{"compound": "MnS", "space_group": "P42/mnm", "system": "at 2.5 GPa", "method": "DFT (PBEsol)", "remark": "doubtful", "mean electron mass [m_e]": 1.58}
{"compound": "Mn₂NiAl₃", "space_group": "P4/mmm", "method": "MACE-MPA-0 (machine-learned potential)", "lowest optical phonon at the zone centre (negative if imaginary) [cm⁻¹]": 126.0}
{"compound": "Ti2IrPtNi2Al2", "space_group": "P-4m2", "method": "PET-OMat-S (machine-learned potential)", "remark": "without LO-TO splitting", "top optical phonon [cm-1]": 352}
{"compound": "Rh6PdCu", "space_group": "C2/m", "method": "r2SCAN+rVV10", "density of states within about 0.2 eV of the Fermi level [states/eV per atom]": 1.323}
{"compound": "La₂Ir₅PtCd", "space_group": "Cm", "method": "DFT (PBEsol)", "volume [Å³/atom]": 19.0}
{"compound": "SiSe₂", "space_group": "Ibam", "system": "+0.75% uniaxial strain along [100]", "method": "rev-vdW-DF2", "remark": "doubtful: it relaxed to a cell whose proportions differ from the given one's by over 8%", "hole mass (harmonic mean over directions) [m_e]": 1.227, "energy relative to the unstrained cell [meV/atom]": 0.014, "uniaxial stress, positive in tension [GPa]": 0.051}
{"compound": "PbGeTeO6", "space_group": "P312", "method": "AM05", "volume [Å³/atom]": 13.9}
{"compound": "Mg₂HfGeO₆", "space_group": "R3", "system": "R3 order with 100% unlike pairs", "method": "MACE-MPA-0 (machine-learned potential)", "energy relative to the R3 order with 46% unlike pairs [meV/atom]": 4.216}
{"compound": "YCuF₆", "space_group": "R3̄m", "method": "r2SCAN0", "net moment [μB/atom]": 0.25}
{"compound": "MoMnSe₄", "space_group": "C2/m", "method": "rev-vdW-DF2", "density of states within about 0.2 eV of the Fermi level [states/eV per atom]": 0.629, "spin polarisation near the Fermi level [%]": 11.06, "largest spin moment on one atom [μB]": 2.417}
{"compound": "B20 MnSi", "space_group": "P2₁3", "method": "OFR2", "density of states within about 0.2 eV of the Fermi level [states/eV per atom]": 0.477, "spin polarisation near the Fermi level [%]": -76.37, "largest spin moment on one atom [μB]": 1.083, "lab value": "ordered moment = 0.4 μB (cubic B20, for Mn, 0 K)"}
{"compound": "C₃H₉ClPb", "space_group": "P2₁/m", "method": "HSE06+D3", "remark": "doubtful: two programs disagree under rVV10", "lattice constant a [Å]": 6.005, "lattice constant b [Å]": 8.047, "lattice constant c [Å]": 6.963}
{"compound": "Y₂CoNi₄Si₃", "space_group": "P4̄m2", "system": "+2% uniaxial strain along [100]", "method": "DFT (PBEsol)", "density of states within about 0.2 eV of the Fermi level [states/eV per atom]": 0.822, "spin polarisation near the Fermi level [%]": -20.67, "largest spin moment on one atom [μB]": 1.525, "energy relative to the unstrained cell [meV/atom]": 2.844, "uniaxial stress, positive in tension [GPa]": 3.199}
{"compound": "TaAu₃", "space_group": "Pmmn", "method": "DFT (r2SCAN)", "elastic Debye temperature [K]": 237.9}
{"compound": "Fe3Pt2Ni3", "space_group": "R3m", "method": "PET-OMat-S (machine-learned potential)", "lowest optical phonon at the zone centre (negative if imaginary) [cm⁻¹]": -37.57}
{"compound": "tetragonal HfO₂", "system": "+1.6% uniaxial strain along [110]", "method": "DFT (r2SCAN)", "remark": "doubtful", "hole mass (harmonic mean over directions) [m_e]": 1.507}
{"compound": "BaCF", "space_group": "C2/m", "system": "+4.5% shear strain between [100] and [010]", "method": "DFT (r2SCAN)", "energy relative to the unstrained cell [meV/atom]": 2.903, "shear stress [GPa]": 0.948}
{"compound": "InAl₂N₂P", "space_group": "P3m1", "method": "RPA@r2SCAN", "energy of formation [eV/atom]": -0.58}
{"compound": "CdAl₂GeO₆", "space_group": "P3̄m1", "method": "MACE-MPA-0+D3(BJ) (machine-learned potential)", "shear modulus (Hill average) [GPa]": 61.63, "Young's modulus (Hill average) [GPa]": 159.1, "elastic constant C11 [GPa]": 276.3, "elastic constant C12 [GPa]": 129.6, "elastic constant C13 [GPa]": 86.35, "elastic constant C33 [GPa]": 118.4}
{"compound": "TiV4Cr", "space_group": "F-43m", "method": "PET-OMat-S (machine-learned potential)", "volume [Å³/atom]": 14.0}
{"compound": "Tl₂RhCl₂Br₄", "space_group": "C2/m", "method": "DFT (PBEsol)", "volume [Å³/atom]": 26.3}
{"compound": "Hf₃S", "space_group": "P6₃22", "method": "DFT-LDA", "volume [Å³/atom]": 19.5}
{"compound": "Ge2PbC2", "space_group": "Ima2", "method": "DFT (PBEsol)", "volume [Å³/atom]": 17.1}
{"compound": "AlBN₂", "space_group": "P3m1", "method": "MGGAC", "computed smallest direct gap [eV]": 6.170}